{"compound": "monoclinic BaLaCl5", "space_group": "C2/c", "method": "r2SCAN", "remark": "without LO-TO splitting", "top zone-centre optical mode [cm⁻¹]": 251}
{"compound": "hexagonal VCrIr3Mn3", "space_group": "P-6m2", "system": "uniaxial strain ∥ [11-20]: -2%", "method": "r2SCAN", "N(E) within ~0.2 eV of EF [states/eV per atom]": 1.241, "strain energy [meV per atom]": 6.705, "uniaxial tensile stress (negative in compression) [GPa]": -8.946}
{"compound": "trigonal SnWSSe3", "space_group": "P3m1", "method": "PBEsol", "remark": "doubtful: it includes the strain energy of another functional's geometry", "formation energy per atom [eV atom⁻¹]": -0.27}
{"compound": "Ba4SeTe3", "space_group": "Cmmm", "method": "CAM-B3LYP", "calculated min. direct gap [eV]": 5.058}
{"compound": "monoclinic Cu3InRh2O6", "space_group": "C2/m", "method": "PBEsol", "bulk modulus B0 [GPa]": 165}
{"compound": "chalcopyrite CuBSe2", "system": "+3% [110] uniaxial strain, lateral dimensions fixed", "method": "PBEsol", "ε(0)": 11.1}
{"compound": "trigonal V2TiSiC4", "space_group": "P3m1", "system": "uniaxial strain ∥ [0001]: +1.5%", "method": "WC", "N(E) within ~0.2 eV of EF [states/eV per atom]": 0.550, "strain energy [meV per atom]": 1.799, "uniaxial tensile stress (negative in compression) [GPa]": 3.486}
{"compound": "orthorhombic V5Al", "space_group": "Cmmm", "system": "external pressure of 15 GPa", "method": "HSE06", "remark": "without LO-TO splitting", "top zone-centre optical mode [cm⁻¹]": 434}
{"compound": "HgMg3S2Se2", "space_group": "Pmm2", "method": "PBEsol", "lowest zone-centre optic mode frequency (negative when imaginary) [cm⁻¹]": 30.71, "mean electronic dielectric constant ε∞": 5.614, "mean long-wavelength refractive index": 2.369}
{"compound": "tetragonal NiLi3", "space_group": "P4/mmm", "method": "PBEsol", "Debye temperature from elastic constants [K]": 309.4}
{"compound": "4H-SnS2", "space_group": "P63mc", "system": "[1-100]–[0001] shear strain: +2.25%", "method": "HSE06+D3(BJ)", "calculated VBM–CBM gap [eV]": 2.17, "lab value": "unstrained SnS2 (4-layer polytype, P63mc): band gap = 2.22 eV (optical absorption)"}
{"compound": "hexagonal CsBaCO3F", "space_group": "P-6m2", "method": "SCAN+rVV10", "me* [mₑ]": 0.54}